Q: What does DFT (PBEsol) give for HfZrGe2O8 [I-4, No. 82] (+1.5% biaxial strain in the (001) plane, other dimensions held)?
A: The electron effective mass is 0.84 m0.

Task: estimate the DFT (PBE) result for BaHI [P4/nmm] (+3.38% shear strain between [100] and [001]).
Answer: electron effective mass 0.46 m0

Q: What does r2SCAN+D3(BJ)-ATM give for Cs4BiTaCl12 [R-3m, No. 166] (+0.5% biaxial strain in the (0001) plane) (remark: doubtful: the result may have an error that comes from the set-up or the analysis)?
A: The electron effective mass is 4.07 m0.

Q: What does PBE+U give for LaBi2O4Cl [P4/mmm, No. 123]?
A: The electron effective mass is 0.29 m0.

Task: estimate the DFT (PBEsol) result for Zn4GeSiO8 [I-4, No. 82] (+1.5% uniaxial strain along [001]).
Answer: electron effective mass 0.29 m0

Q: What does revPBE+D3(BJ) give for InGaN2 [Cm] (-3% uniaxial strain along [001])?
A: The electron effective mass is 0.08 m0.

Q: What does GLLB-SC give for Ge2SbAsTe5 [P3m1, No. 156]?
A: The electron effective mass is 0.09 m0.

Task: estimate the DFT (PBEsol) result for AlTaN2O [C2/m, No. 12] (+0.8% biaxial strain in the (001) plane).
Answer: electron effective mass 0.47 m0

Task: estimate the DFT (PBEsol) result for Bi2PbSnO6 [R-3].
Answer: electron effective mass 0.71 m0

Task: estimate the LAK result for BaSrTi2O6 [Cm, No. 8].
Answer: electron effective mass 0.86 m0

Task: estimate the DFT (r2SCAN) result for TaNbV2O10 [Pm, No. 6] (remark: doubtful).
Answer: electron effective mass 2.57 m0

Q: What does DFT (PBE) give for AgNbO3 [Fd-3m, No. 227]?
A: The electron effective mass is 0.43 m0.

Q: What does DFT (PBEsol) give for Cd3Be3SSe5 [P3m1, No. 156]?
A: The electron effective mass is 0.14 m0.

Q: What does mBJ give for InAl2PAs2 [Imm2, No. 44]?
A: The electron effective mass is 0.14 m0.

Q: What does r2SCAN+rVV10 give for AlBN2 [Pmm2, No. 25]?
A: The electron effective mass is 0.47 m0.

Task: estimate the WC result for alpha-LiGaO2 (-1.2% uniaxial strain along [11-20]).
Answer: electron effective mass 0.40 m0

Task: estimate the DFT (PBEsol) result for ScInN2 [C2/m, No. 12] (+3% biaxial strain in the (001) plane).
Answer: electron effective mass 0.15 m0

Task: estimate the DFT (PBE) result for SnCSi2O8 [P3, No. 143] (on the lattice of GeCSi2O8).
Answer: electron effective mass 0.76 m0

Q: What does DFT-LDA give for SbFeO2F2 [C2/c, No. 15] (-1% biaxial strain in the (100) plane) (remark: doubtful)?
A: The electron effective mass is 5.87 m0.

Task: estimate the DFT (PBEsol) result for Mg2SnZnO4 [I4mm, No. 107] (at 4 GPa).
Answer: electron effective mass 0.31 m0

Q: What does DFT (PBEsol) give for InGaZnO4 [R3m, No. 160]?
A: The electron effective mass is 0.19 m0.
Experimentally, InGaZnO4 (R-3m) has an electron mass of 0.2 m_e (Seebeck coefficient against carrier density).

Q: What does DFT (PBE) give for LiCuIn2Te4 [I-4, No. 82]?
A: The electron effective mass is 0.09 m0.

Task: estimate the DFT (PBEsol) result for YScTi2O7 [C2, No. 5] (+1% uniaxial strain along [100]) (remark: doubtful).
Answer: electron effective mass 3.53 m0

Q: What does DFT (PBE) give for GaAl2N3 [Cm, No. 8]?
A: The electron effective mass is 0.26 m0.

Task: estimate the PBE+D3(BJ) result for HfSnSSe3 [P3m1] (+1% biaxial strain in the (0001) plane).
Answer: electron effective mass 0.39 m0

Task: estimate the PBE+D3(BJ) result for a 2D sheet of Sb2OTe2.
Answer: electron effective mass 0.82 m0

Q: What does DFT (PBE) give for Cd3S3O10 [P2_1, No. 4]?
A: The electron effective mass is 0.88 m0.

Q: What does DFT (PBEsol) give for a 2D sheet of WS2 (+0.5% biaxial strain in its plane)?
A: The electron effective mass is 0.29 m0.

Q: What does DFT-LDA give for a 2D sheet of MoTe2 (-1.6% uniaxial strain in its plane, at right angles to a shortest lattice vector) (remark: doubtful)?
A: The electron effective mass is 0.59 m0.

Task: estimate the DFT-LDA result for a 2D sheet of GaSe (+1.5% uniaxial strain along a shortest lattice vector).
Answer: electron effective mass 0.14 m0

Q: What does DFT-LDA give for GaAl2PAs2 [P3m1, No. 156] (+1.5% uniaxial strain along [0001])?
A: The electron effective mass is 0.07 m0.

Task: estimate the DFT (PBEsol) result for CdCu3SnSiO8 [R3m, No. 160] (remark: doubtful: the gap is so narrow that the bands may be inverted).
Answer: electron effective mass 1.54 m0